Calculated properties

compound	symmetry	system	method	remark	result	expt.
BiAl₂S₄	P4/nnc	-	r2SCAN	-	κph,a (300 K, r2SCAN BTE) 4.02 W/m-K; κ_lat,b (300 K, BTE, r2SCAN) 4.02 W/m-K; c-axis lattice thermal conductivity at 300 K from the Boltzmann transport equation with r2SCAN 8.29 W/m-K; κ-weighted median phonon MFP (r2SCAN, BTE, 300 K) 66.5 nm; κL (avg., isotopically pure, 300 K, r2SCAN-BTE) 5.49 W/m-K; four-phonon scattering rate of heat-carrying phonons normalized to their total rate at 300 K (Boltzmann equation, r2SCAN functional) 7.0 %	-
Sn3Te4	R-3m	-	optB86b-vdW	-	E_f -0.23 eV per atom	-
Sc4Sb3Te	Pm-3m	-	r²SCAN+rVV10	-	net magnetization 0.00 μB/atom	-
BiMnS₂Cl	Pnma	-	r2SCAN	-	calculated band gap Eg 2.01 eV	-
BaMgIn₃	I4̄m2	-	r2SCAN	-	volumetric mass density 5.70 g cm⁻³; formation energy with respect to competing phases -16 meV/atom; energy of cohesion 2.69 eV per atom; D(EF) 0.32 per eV per atom	-
Sr₃Nb₂O₈	R3̄m	-	r²SCAN, on the structure from r²SCANh, of the electrons alone, at long wavelengths	-	refractive index from the r2SCAN meta-GGA 1.851; birefringence Δn (r2SCAN) 0.031	-
phoenicochroite (dilead chromate oxide)	-	-	r2SCAN	-	calculated direct band gap 2.17 eV	-
LaGa₂Al₂	I4/mmm	(112) facet	r2SCAN	-	E_surf 0.80 J/m²	-
Mg₂NbN₃	Cmc2₁	-	r2SCAN	-	volumetric mass density 3.86 g cm⁻³; formation energy with respect to competing phases 44 meV/atom; energy of cohesion 5.23 eV per atom	-
Er5Ir2O12	C2/m	-	r2SCAN	-	average volume per atom 12.8 Å3/atom	-
LaPd₃H₆	R3	(101̄4) facet	r²SCAN+rVV10	-	E_surf 0.84 J/m²	-
Ta₅Ge₃B	P6₃/mcm	-	r2SCAN	-	modulus of rigidity 123 GPa; tensile modulus 312 GPa	-
Pr₃Bi₂Te	C2/c	(131) facet	r²SCAN+rVV10	-	E_surf 0.62 J/m²	-
Sc₄NiAu₃	P4/mmm	(104) facet, spin-restricted	r2SCAN	-	E_surf 1.24 J/m²	-
Nd₄HgTe₃	Cmmm	-	r2SCAN	-	principal plasma energy ratio ħω_p,mid/ħω_p,max 0.84; fraction of incident solar radiation absorbed by a flat surface 55 %; T_vis (daylight, 10 nm thick film) 49 %; LSPR quality factor −ε′/ε″ (λ = 300 nm) 0.00; R at 300 nm 29 %; ΔR between polarizations at 300 nm 3 points	-
In₃AlP₄	I4̄2m	temperature: 900, bands: hse06, carriers: holes, doping: 19	AMSET without the carriers' screening of phonons (r²SCAN's bands fitted to HSE06's, with spin-orbit coupling)	-	AMSET hole drift mobility at T = 900 K 25 cm²/Vs; AMSET hole mobility along the second-best axis at 900 K 25 cm²/Vs; ratio of POP to total scattering rate for holes in the pristine crystal at T = 900 K 89 %; 1/τ_POP (holes, pure crystal, 900 K) 102.2 per ps; AMSET-calculated mobility at 900 K for a hole concentration of 10¹⁹ cm⁻³ 21 cm²/Vs; p-type conductivity at p = 10¹⁹ cm⁻³ and 900 K (AMSET) 34 S/cm	-
Sr₅Ta₂O₁₀	P2₁	(010) facet	r2SCAN	-	E_surf 0.80 J/m²	-
AgCd₂InS₄	Cm	-	r²SCAN+rVV10	-	volumetric mass density 4.85 g cm⁻³; formation energy with respect to competing phases 27 meV/atom; energy of cohesion 3.24 eV per atom	-
BaBe₂N₂	I4/mcm	-	r2SCAN	-	modulus of rigidity 64 GPa; tensile modulus 159 GPa	-
pseudowollastonite (monocalcium silicate)	C2/c	(112) facet	r²SCAN+rVV10	-	valence band maximum below the vacuum level 6.27 eV	-
AlSiSe₃	P3̄1m	-	Boltzmann equation in r²SCAN+D4	-	proportion of κL due to wave-like phonon tunnelling at 300 K (Boltzmann equation, r2SCAN) 2.75 %; κl,avg (300 K, phonon BTE, r2SCAN) 7.68 W/m-K; mean phonon Γ/ω (r2SCAN+vdW, 300 K) 1.9 %; lattice contribution to the thermal conductivity along the least conducting axis at 300 K, calculated by solving the BTE with the r²SCAN functional 1.31 W/m-K; ratio of the largest to the smallest principal lattice thermal conductivity at 300 K in r2SCAN with van der Waals interactions 8.3	-
MgZnS2	Pna21	-	r²SCAN with independent particles and HSE06's gap, where absorption reaches 1 per μm	-	photon energy at α = 1 × 10⁴ cm⁻¹ 4.00 eV	-
MgZn₂Se₃	Cmc2₁	-	HSEsol	-	net magnetization 0.00 μB/atom	-
VReO4	C2/m	-	r2SCAN	-	volumetric mass density 8.09 g cm⁻³; formation energy with respect to competing phases -17 meV/atom; energy of cohesion 6.09 eV per atom; D(EF) 0.21 per eV per atom	-
InTi₃Se₆	Cm	-	r²SCAN+rVV10	-	net magnetization 0.00 μB/atom	-
Sr₂Ni	C2/m	-	r2SCAN	-	E_f 0.00 eV per atom	-
PbMg₂GeN₄	Pmn2₁	-	r2SCAN	-	volumetric mass density 6.00 g cm⁻³; formation energy with respect to competing phases 191 meV/atom; energy of cohesion 4.03 eV per atom	-
Sn₃Se₄	Pbam	temperature: 300	Boltzmann equation in r²SCAN+rVV10	without scattering by electrons	r2SCAN direction-averaged lattice thermal conductivity κL at 300 K 1.1 W/m-K; lattice contribution to the thermal conductivity along the least conducting axis at 300 K, calculated by solving the BTE with the r²SCAN functional 0.72 W/m-K; lattice thermal conductivity anisotropy ratio κ_max/κ_min at 300 K (BTE, r2SCAN) 2.48	-
MgHg₂S₃	Imm2	-	AMSET without the carriers' screening of phonons (r²SCAN's bands fitted to HSE06's, with spin-orbit coupling)	-	AMSET-calculated electron mobility μe at 600 K 61 cm²/Vs; maximum n-type power factor at 600 K (AMSET) 2.7 μW/(cm K²); AMSET thermopower at n = 10¹⁹ cm⁻³ and T = 600 K -173 uV/K; zT_max (n-type, 600 K, assumed κ_lat) 0.14; electron drift mobility along the second-best axis at T = 600 K from AMSET 58 cm²/Vs; inverse electron lifetime due to polar phonons in the impurity-free crystal at 600 K 154.4 per ps	-
scheelite-type calcium molybdenum oxide	-	-	r²SCAN+rVV10	-	net magnetization 0.00 μB/atom	-
chromium(III) tantalate (CrTaO₄)	I4₁md	-	HSE06	-	calculated band gap Eg 4.00 eV	CrTaO4 (alloy, P42/mnm): band gap 2.82 eV (UV-vis diffuse reflectance)
nickel(II) tellurite (NiTeO₃)	Pnma	-	Boltzmann equation in r²SCAN+U	without scattering by spins	κL,max/κL,min at 300 K from the r²SCAN+U phonon BTE 1.10; κ_lat along the lowest-conductivity axis (T = 300 K, BTE, r²SCAN+U) 4.38 W/m-K; average lattice thermal conductivity at 300 K (r2SCAN+U) 4.54 W/m-K	-